First-principles data

CdI2-type tin diselenide, +1.5% uniaxial strain along [1-100]
functional: HSE06+D3(BJ)
theoretical smallest direct gap: 1.768 eV
experimental value: unstrained SnSe2 (CdI2 type (C6), P-3m1): smallest direct gap 1.62 eV (direct transition, optical absorption)

tetragonal SrTiO3 (I4/mcm)
functional: PBEsol
mean electronic relative permittivity: 6.374
long-wavelength refractive index (mean over directions): 2.525
birefringence (extraordinary less ordinary index): 0.006
experimental value: SrTiO3 (cubic perovskite, Pm-3m): electronic permittivity 5.1 (single crystal, ellipsometry); SrTiO3 (cubic, Pm-3m): refractive index 2.41 (298 K); SrTiO3 (phase not stated): size of the birefringence 0.001 (single crystal, 99% 18O-substituted, ferroelectric, approximate low-temperature maximum, zero field, rotating analyzer)

CsAuCdSe2 (Cmme)
functional: HSE06
theoretical band gap: 2.7 eV

TiSe2 (Fd-3m), on the lattice of TiS2
functional: PBEsol
remark: without LO-TO splitting
highest zone-center phonon: 341 cm-1

monoclinic BaSrBi2O2S3 (Cm)
functional: PBEsol
lowest optical phonon at the zone centre (negative if imaginary): 51.96 cm⁻¹
mean electronic relative permittivity: 7.977
long-wavelength refractive index (mean over directions): 2.824

cubic B4As3P (P-43m)
functional: PBEsol
Vickers hardness (empirical estimate): 20.43 GPa
longitudinal speed of sound in a polycrystal: 8.325 km/s
transverse speed of sound in a polycrystal: 5.344 km/s
elastic Debye temperature: 741.3 K

triclinic PbBiVO5 (P-1), -0.5% uniaxial strain along [001]
functional: PBEsol
static dielectric constant: 24

monoclinic CsRbH4N2 (Pm)
functional: HSE12
theoretical smallest direct gap: 3.800 eV

orthorhombic K2Li2TiS4 (C222)
functional: HSE06
theoretical smallest direct gap: 3.437 eV
hole mass (harmonic mean over directions): 1.064 m_e

rhombohedral NaAg2InCl6 (R3), -3% biaxial strain in the (0001) plane
functional: r2SCAN
strain normal to the (0001) plane: 4.090 %

Co4ZrTaSi4 (Cmmm), +0.8% biaxial strain in the (001) plane
functional: PET-MAD-S 1.6 (machine-learned potential)
energy relative to the unstrained cell: 2.158 meV/atom
mean in-plane stress, positive in tension: 3.285 GPa

trigonal Mg4SiGeO8 (P3m1)
functional: PBEsol+D3(BJ)
remark: doubtful: it includes the strain energy of another functional's geometry
formation energy: -2.6 eV/atom